DFT results

- pyrite-type GeN2, (001)-plane biaxial strain: +1%: MS2 hole mass (harmonic mean over directions) 0.531 m_e, energy relative to the unstrained cell 3.108 meV/atom, mean in-plane stress, positive in tension 5.844 GPa
- AlLiO2 (P6_3/mmc), 8 GPa: GLLB-SC hole mass (harmonic mean over directions) 1.446 m_e
- Na2SiMoN4 (I-4), (001)-plane biaxial strain: +4.5%: r2SCAN (remark: doubtful) hole mass (harmonic mean over directions) 1.788 m_e
- TiS3 (P2_1/m): rev-vdW-DF2 (remark: doubtful: the gap is so narrow that the bands may be inverted) hole mass (harmonic mean over directions) 0.729 m_e; vs observed: hole mass = 0.37 m_e (along a, nano-ARPES)
- BiAlCa2O6 (I4/m): OFR2 (remark: doubtful) hole mass (harmonic mean over directions) 1.916 m_e
- Ag3AuHg2O8 (P-1): r2SCAN (remark: doubtful) hole mass (harmonic mean over directions) 3.651 m_e
- RhTeCl (C2/m), applied [001]–[010] shear of +2.4%: rev-vdW-DF2 hole mass (harmonic mean over directions) 1.013 m_e, energy relative to the unstrained cell 1.269 meV/atom, shear stress 0.736 GPa
- C6HF5O (Cc), -2% uniaxial strain along [100]: rVV10 (remark: doubtful) hole mass (harmonic mean over directions) 6.405 m_e
- Bi2Se3 (Pccn): r2SCAN hole mass (harmonic mean over directions) 0.423 m_e; vs observed: Bi2Se3 (R-3m): hole mass = 0.125 m_e
- Mg2SnS2Te (P3m1): r2SCAN hole mass (harmonic mean over directions) 0.467 m_e
- C18H16Cl2N4Pd (P-1), 0.5 GPa: LDA (remark: doubtful) hole mass (harmonic mean over directions) 6.790 m_e
- TiZnCu2S2Se2 (Fmm2): PBEsol hole mass (harmonic mean over directions) 0.802 m_e, shear modulus (Hill average) 17.48 GPa, Young's modulus (Hill average) 48.86 GPa, Poisson's ratio (Hill average) 0.398, longitudinal speed of sound in a polycrystal 4.605 km/s
- orthorhombic SnSe (Pnma): rev-vdW-DF2 hole mass (harmonic mean over directions) 0.266 m_e, median energy of the optical transitions 2.418 eV; vs observed: hole mass = 0.15 m_e (orthorhombic, density-of-states)
- TlNa2PTe4 (I-42m): optPBE-vdW hole mass (harmonic mean over directions) 0.705 m_e
- NaRbPo (P4/nmm): PBEsol (remark: doubtful) hole mass (harmonic mean over directions) 0.832 m_e
- KLiZnTe2 (I-4m2): WC (remark: doubtful) hole mass (harmonic mean over directions) 0.632 m_e
- TaAlN2O (P4mm), 10 GPa: HLE17 (remark: doubtful) hole mass (harmonic mean over directions) 1.325 m_e
- KLiSn4I10 (I422): optB88-vdW hole mass (harmonic mean over directions) 1.056 m_e
- 2H-MoTe2, +1.5% biaxial strain parallel to (11-20), zero out-of-plane strain: vdW-DF3-opt2 hole mass (harmonic mean over directions) 1.355 m_e
- Zr2La2O7 pyrochlore, +2.4% biaxial strain parallel to (111), zero out-of-plane strain: HSE06 (remark: doubtful) hole mass (harmonic mean over directions) 1.361 m_e
- 3R β-CuCNS, uniaxial [11-20] strain of +1.6%: PBEsol hole mass (harmonic mean over directions) 0.703 m_e, energy relative to the unstrained cell 0.445 meV/atom, uniaxial stress, positive in tension 0.611 GPa
- InAl5B2N8 (P3m1): PBEsol hole mass (harmonic mean over directions) 0.932 m_e
- Bi3SbO2S4 (Cm), 6 GPa: LDA hole mass (harmonic mean over directions) 0.828 m_e
- NaLuTe2 (R-3m): WC hole mass (harmonic mean over directions) 0.289 m_e
- Mg2SrP2 (I4/mmm), in the BaMg2P2 lattice: r2SCAN hole mass (harmonic mean over directions) 0.536 m_e
- V2Sr3O8 (R-3m), (10-10)-plane biaxial strain: +2%: PBEsol hole mass (harmonic mean over directions) 1.927 m_e, energy relative to the unstrained cell 5.290 meV/atom, mean in-plane stress, positive in tension 3.080 GPa
- SrPbSbBr (R3m): rev-vdW-DF2 hole mass (harmonic mean over directions) 0.480 m_e, shear modulus (Hill average) 12.84 GPa, Young's modulus (Hill average) 32.46 GPa, elastic constant C11 52.04 GPa, elastic constant C12 15.34 GPa
- CH7N7O4 (Pc): r2SCAN+D3(BJ) (remark: doubtful) hole mass (harmonic mean over directions) 4.704 m_e
- delafossite GaCuO2, +1.5% [11-20] uniaxial strain, lateral dimensions fixed: PBEsol (remark: doubtful) hole mass (harmonic mean over directions) 1.062 m_e
- CdPbSTe (R3m): SCAN hole mass (harmonic mean over directions) 0.339 m_e
- BiRh4P3S4 (P1), P1 ordering, 42% unlike pairs: PBEsol hole mass (harmonic mean over directions) 0.453 m_e, energy relative to the R3 order -8.482 meV/atom
- BNH2 (P43212), at 1 GPa: LDA hole mass (harmonic mean over directions) 8.345 m_e